{"compound": "ferroelectric LiTaO3", "space_group": "#161", "system": "at the r2SCAN geometry", "method": "DD-r2SCANH with spin-orbit coupling", "calculated E_gap [eV]": 6.09, "expt.": "band gap 4.71 eV (UV absorption edge)"}
{"compound": "titanium bromide (TiBr2)", "space_group": "#164", "method": "HSE06", "calculated E_gap [eV]": 2.65}
{"compound": "indium antimonide (InSb)", "method": "LAK", "calculated E_gap [eV]": 0.00, "expt.": "band gap 0.17 eV (zinc blende, 300 K, FTIR transmittance)"}
{"compound": "BaCuSF", "space_group": "P4/nmm", "method": "HSE06+D3", "calculated E_gap [eV]": 2.78, "expt.": "band gap 3.2 eV (P4/nmm, 298 K, bulk, undoped)"}
{"compound": "cadmium antimonide (CdSb)", "space_group": "#61", "method": "revPBE+D3", "calculated E_gap [eV]": 0.09, "expt.": "band gap 0.46 eV (298 K)"}
{"compound": "Na2Ga2GeS6", "space_group": "Fdd2", "system": "on the r2SCAN structure", "method": "G₀W₀@r2SCAN", "calculated E_gap [eV]": 4.54, "expt.": "band gap 3.29 eV (orthorhombic)"}
{"compound": "A-type Pr2O3", "space_group": "#164", "system": "at the r2SCAN geometry", "method": "B3LYP", "remark": "4f levels left out", "calculated E_gap [eV]": 5.59, "expt.": "band gap 3.9 eV (single crystal, optical absorption edge)"}
{"compound": "K2FeGe3Se8", "space_group": "#4", "method": "revPBE", "remark": "it relaxed far from the starting structure", "calculated E_gap [eV]": 0.24, "expt.": "band gap 1.95 eV (monoclinic)"}
{"compound": "scheelite-type PbWO4", "space_group": "I41/a", "method": "HSEsol", "calculated E_gap [eV]": 4.34, "expt.": "optical gap 4.2 eV (room-temperature reflectance maximum)"}
{"compound": "Ruddlesden–Popper Sr3Ti2O7", "space_group": "#139", "system": "at the r2SCAN geometry", "method": "B3LYP", "calculated E_gap [eV]": 3.75, "expt.": "band gap 3.2 eV (layered perovskite)"}
{"compound": "strontium boride (SrB6)", "space_group": "#221", "system": "at the r2SCAN geometry", "method": "HSE06", "calculated E_gap [eV]": 0.41, "expt.": "band gap 1.15 eV (cubic hexaboride, single crystal, ARPES)"}
{"compound": "rubidium copper vanadium sulfide (RbCu2VS4)", "space_group": "#40", "system": "at the r2SCAN geometry", "method": "G₀W₀@PBE", "calculated E_gap [eV]": 2.12, "expt.": "band gap 1.45 eV (optical measurement)"}